Calculations on trigonal W<sub>2</sub>NbS<sub>2</sub>Se<sub>2</sub>Te<sub>2</sub> [P3m1] with r2SCAN+D3(BJ) yield a density of 7.904 g/cm³, a mean distance to the nearest neighbour of 2.586 Å, a lattice constant a of 3.310 Å, a lattice constant c of 20.77 Å and a mean distance from the Nb site to its 6 nearest neighbours of 2.787 Å.

As measured, Si0.5Ge0.5 (alloy, amorphous) has an optical gap of 1.45 eV (film, hydrogenated a-Si,Ge:H, about 50 at.% Ge, glow discharge, Tauc plot). Calculations on trigonal SiGe [P-3m1] with HSE06 hybrid DFT yield a calculated band gap of 1.14 eV.

With WC, we obtain for hexagonal palladium indium telluride Pd<sub>2</sub>InTe [P-6m2] a density of states within about 0.2 eV of the Fermi level of 0.517 states/eV per atom and a mean Fermi velocity of 5.194 10⁵ m/s.

With r2SCAN meta-GGA, we obtain for hexagonal CoNiMn<sub>2</sub> intermetallic [P-6m2] a calculated band gap of 0.00 eV.

When unstrained Bi2Se2Te (alloy, R-3m) is measured, the band gap is 0.25 eV (ARPES at 10-80 K). With PBE0, we obtain for Bi2Se2Te [R3m] (+3% biaxial strain in the (0001) plane, other dimensions held) a calculated band gap of 1.33 eV.

Calculations on orthorhombic lanthanum zinc palladium nitride La<sub>4</sub>ZnPdN<sub>4</sub> [Cmmm] with SCAN (remark: doubtful: it includes the strain energy of another functional's geometry) yield a formation energy of -1.29 eV per atom.

Calculations on monoclinic magnesium hafnium nitride MgHf<sub>2</sub>N [C2/m] with WC (remark: doubtful: it includes the strain energy of another functional's geometry) yield a formation energy of -1.04 eV per atom.

Calculations on cubic CrMn<sub>2</sub>Ni intermetallic [Fm-3m] with DFT (PBEsol) (remark: doubtful) yield a net magnetic moment of 1.02 μB per atom.

When CF4 (C2/c) is measured, a = 8.435, b = 4.32, c = 8.48 Å (diffraction, on the paper's own axes). Calculations on CF<sub>4</sub> phase II (at 0.5 gigapascals) with HSE06+D3 yield a lattice constant a of 8.378 Å, a lattice constant b of 4.208 Å, a lattice constant c of 8.188 Å, a density of 2.321 g/cm³, a mean distance to the nearest neighbour of 1.325 Å and a shortest distance from F to its first shell of neighbours of 1.325 Å.

Calculations on trigonal Ga<sub>2</sub>AlN<sub>2</sub>As [P3m1] with DFT (PBEsol) yield a volume of 14.2 Å³ per atom.

With HSE06 hybrid DFT, we obtain for hexagonal GeSe [P6<sub>3</sub>/mmc] (biaxially strained by +1.2% in the (10-10) plane) a density of states within about 0.2 eV of the Fermi level of 0.048 states/eV per atom, an energy relative to the unstrained cell of 2.173 meV/atom and a mean in-plane stress, positive in tension of 1.275 GPa.

When C2HgN2O2 (Cmce) is measured, the optical gap is 4.4 eV (optical measurement). Calculations on orthorhombic C<sub>2</sub>HgN<sub>2</sub>O<sub>2</sub> [Cmce] with GW (G0W0@HSE06) yield a calculated band gap of 6.47 eV.